{"formula": "MgAg2Sn", "sg": "P4/mmm", "xc": "rev-vdW-DF2", "remark": "doubtful", "average Fermi velocity [10⁵ m/s]": 10.60}
{"formula": "IrCoGe4", "sg": "P4/mmm", "xc": "PBEsol+DMFT", "largest paramagnetic-state d-shell local moment at long times [Bohr magnetons]": 0.067, "largest instantaneous d-shell magnetic moment [Bohr magnetons]": 1.334, "effective mass enhancement": 1.100}
{"formula": "TiCu2Si", "sg": "P4/mmm", "xc": "HSE06", "remark": "doubtful: it relaxed to a cell whose proportions differ from the given one's by over 8%", "Debye temperature (elastic) [K]": 428.8}
{"formula": "MgZn2S2Te", "sg": "P3m1", "xc": "r2SCAN", "calculated min. direct gap [eV]": 1.002}
{"formula": "In2AlGaAs2Sb2", "sg": "Pm", "case": "under biaxial strain of +3% in the (001) plane", "xc": "LDA", "average volume per atom [Å³ per atom]": 29}
{"formula": "WMoS4", "sg": "R3m", "xc": "GFN1-xTB (tight binding)", "remark": "doubtful: it relaxed to a cell whose proportions differ from the given one's by over 8%", "lowest q = 0 optical phonon frequency ν_opt (minus sign if imaginary) [cm-1]": 26.02}
{"formula": "Rb2I2BrCl", "sg": "Cm", "xc": "LDA", "calculated min. direct gap [eV]": 1.780}
{"formula": "In", "sg": "Im-3m", "xc": "SevenNet-l3i5 (machine-learned potential)", "average volume per atom [Å³ per atom]": 28, "measured": "In (I4/mmm): volume = 25.49 Å³/atom (diffraction)"}
{"formula": "Ga2In2AlN5", "sg": "R-3m", "xc": "r2SCAN", "remark": "without LO-TO splitting", "highest phonon wavenumber at q = 0 (without LO–TO splitting) [cm-1]": 686}
{"formula": "Fe3Ga", "sg": "Immm", "xc": "LDA", "total magnetic moment per atom [μB/atom]": 1.2}
{"formula": "zinc-blende CdTe", "case": "[110]–[001] shear strain: +1.5%", "xc": "HSE06", "calculated energy band gap [eV]": 1.5, "measured": "unstrained CdTe (cubic, F-43m): band gap = 1.45 eV"}
{"formula": "Rh2NiAl", "sg": "P4/mmm", "xc": "MS2", "average DOS within approximately ±0.2 eV of the Fermi level [states/eV per atom]": 0.866, "average Fermi velocity [10⁵ m/s]": 2.886}
{"formula": "Cd3Zn4Te7", "sg": "R3m", "xc": "Stillinger-Weber (force field)", "average volume per atom [Å³ per atom]": 31}
{"formula": "SrCa2Ga4", "sg": "Immm", "xc": "HSEsol", "remark": "doubtful: differences from other cells or methods may come from unequal k-meshes, smearings or other settings; without LO-TO splitting", "highest phonon wavenumber at q = 0 (without LO–TO splitting) [cm-1]": 222}
{"formula": "CsKRb2Li4Te4", "sg": "I4mm", "case": "+0.75% biaxial strain in the (001) plane", "xc": "PET-OMat-S (machine-learned potential)", "average volume per atom [Å³ per atom]": 33}
{"formula": "Li3CeBi2", "sg": "P-3m1", "case": "-1.5% biaxial strain in the (10-10) plane", "xc": "PBEsol", "calculated energy band gap [eV]": 0.0}